Ni₂Pt in C2/m was studied in r2SCAN meta-GGA, where its volume equals 12.5 Å³ per atom. CrV₂O₄ in P1 was studied in r2SCAN meta-GGA, where its volume equals 10.2 Å³ per atom. ReB2-type WB₂ was studied in r2SCAN meta-GGA, where its volume equals 9.5 Å³ per atom. Experimentally, WB2 (P6/mmm) has a volume of 8.03 Å³/atom (diffraction). Within r2SCAN meta-GGA, Mg9V2O12 in C2/m is found to have a volume of 9.6 Å³ per atom.